Formula & Space group & Case & observed & Method & Remark & Result \\
\hline
Ag2 C3 Cu1 N3 S3 & Cm, #8 & - & - & GGA-PBEsol & - & V/N 19.8 Å³/atom \\
S4 Sn1 Zn2 & I$\bar{4}$2m, #121 & - & - & DFT-LDA & - & Voigt–Reuss–Hill shear modulus 27.71 GPa; VRH Young's modulus 69.51 GPa; second-order elastic constant C$_{11}$ 66.12 GPa; second-order elastic constant C$_{12}$ 33.24 GPa; second-order elastic constant C$_{13}$ 37.88 GPa; second-order elastic constant C$_{33}$ 75.51 GPa \\
PtAg3 & P4/mmm & - & - & r2SCAN meta-GGA & - & ρ 12.95 g/cm3; average nearest-neighbor distance ⟨d$_{NN}$⟩ 2.844 Å; lattice parameter a 2.848 Å; c lattice constant 8.201 Å; mean bond length between the Ag site and its 12 nearest neighbours 2.872 Å \\
Au1 Na1 Pb1 Te2 & P2/c, #13 & - & - & r2SCAN meta-GGA & - & average electron effective mass 0.30 mₑ \\
B3 BeSe & - & -2.4% biaxial strain in the (111) plane & BeSe (F-43m): highest zone-centre phonon 501 cm⁻¹ (film, Raman scattering) & CAM-B3LYP & without LO-TO splitting & highest optical phonon frequency at Γ 548 1/cm \\
Co3 Ru3 Ta2 & Fmmm, #69 & - & - & HSE06 hybrid DFT & - & V/N 13.0 Å³/atom \\
C2 Ge1 Si8 Sn1 & Cm, #8 & - & - & WC & doubtful: it includes the strain energy of another functional's geometry & heat of formation 0.39 eV/atom \\
P1 S1 Se2 Tl1 & Immm, #71 & - & - & TM & - & V/N 25.7 Å³/atom \\
Ag1 Ga1 Ir1 Rh1 & F$\bar{4}$3m, #216 & - & - & HSE06 hybrid DFT & - & mean density of states in a window of roughly ±0.2 eV centred on E$_F$ 0.525 states/eV per atom; average Fermi velocity 6.788 10⁵ m/s; Voigt–Reuss–Hill shear modulus 55.14 GPa; VRH Young's modulus 152.0 GPa; second-order elastic constant C$_{11}$ 251.8 GPa; second-order elastic constant C$_{12}$ 185.5 GPa \\
Ge2 Hf1 O8 Zr1 & Cm, #8 & at 20 GPa & - & r2SCAN meta-GGA & - & static dielectric constant ε$_0$ 10.8 \\
Ge5 Si1 W3 & C2, #5 & +1.8% shear strain between [001] and [010] & - & HISS+SOC & - & ΔE vs. the undeformed cell 1.740 meV atom⁻¹; shearing stress 2.176 GPa \\
BaCuSn & P63/mmc & - & - & r2SCAN meta-GGA & - & incompressibility 44 GPa \\
In2 Mg3 O6 & R3m, #160 & - & - & SevenNet-l3i5 (machine-learned potential) & - & Voigt–Reuss–Hill shear modulus 45.76 GPa; VRH Young's modulus 121.2 GPa; second-order elastic constant C$_{11}$ 194.8 GPa; second-order elastic constant C$_{12}$ 117.9 GPa; second-order elastic constant C$_{13}$ 66.91 GPa; second-order elastic constant C$_{33}$ 163.5 GPa \\
Ti1 W1 & Imma, #74 & on the lattice of TiV & - & HSE06 hybrid DFT & - & mean density of states in a window of roughly ±0.2 eV centred on E$_F$ 0.800 states/eV per atom; average Fermi velocity 4.498 10⁵ m/s \\
Cd1 S1 Sb4 Tl4 & R3m, #160 & - & - & r2SCAN meta-GGA & - & V/N 35.2 Å³/atom \\
Hf1 Te4 Ti1 & I$\bar{4}$m2, #119 & - & - & GGA-PBEsol & - & heat of formation -0.54 eV/atom \\